Calculated properties

tetragonal La$_{2}$Pt$_{2}$O$_{5}$ (space group P4$_{2}$/m) / hybrid DFT (HSE06) / theoretical band gap: 3.25 eV
triclinic Li$_{2}$V$_{7}$Si$_{4}$S$_{16}$ (space group P1) / r2SCAN+rVV10 / ΔE$_{f}$: -1.11 eV/atom
(11-24)-oriented hexagonal ThRuAlH$_{2}$ surface (space group P6$_{3}$/mmc) / DFT (r2SCAN) / surface energy σ: 1.31 J m⁻²
cubic Fe$_{2}$MnSi (space group Fm-3m) / DFT (r2SCAN) / maximum atomic magnetic moment μ$_{max}$: 2.75 μ_B / J$_{s}$: 0.00 T / magnitude of the spin polarisation P at the Fermi energy: 0.00 % / E(lowest non-FM order) − E(FM): -49 meV per magnetic atom; vs experiment: saturation moment per atom 0.525 μB (magnetization)
monoclinic Cs$_{2}$Ba$_{4}$Ag$_{2}$Au$_{21}$ (space group C2/m) / DFT (r2SCAN) / crystal density: 11.98 g/cm³ / E$_{compound}$ − E$_{competing}$ phases: 51 meV atom⁻¹ / cohesive energy: 3.41 eV/atom / density of states at the Fermi energy: 0.43 per eV per atom
tetragonal ordered Ba$_{0.5}$Sr$_{1.5}$TiGeO$_{6}$ (space group P4/mmm) / DFT (r2SCAN) / crystal density: 5.92 g/cm³ / E$_{compound}$ − E$_{competing}$ phases: 57 meV atom⁻¹ / cohesive energy: 5.86 eV/atom
rhombohedral In$_{2}$TeSe$_{2}$ (space group R3m) / hybrid DFT (HSE06) / theoretical band gap: 0.33 eV
trigonal Hg$_{2}$TaF$_{6}$ (space group P-31m) / r2SCAN+rVV10 / magnetic moment: 0.00 μB/atom
CsMnS3Tb (space group Cmcm) / r2SCAN+rVV10 / cell volume per atom: 27.3 Å3/atom
(100)-oriented cubic Ru$_{2}$ZrGe surface (space group Fm-3m) / r2SCAN+rVV10 / surface energy σ: 2.76 J m⁻²
(20-1)-oriented triclinic Ni$_{4}$Pt$_{7}$ surface (space group P-1) / DFT (r2SCAN) / surface energy σ: 1.74 J m⁻²
monoclinic Ca$_{16}$BiSi$_{7}$O$_{31}$F (space group Pm) / PBE0 / cell volume per atom: 14.1 Å3/atom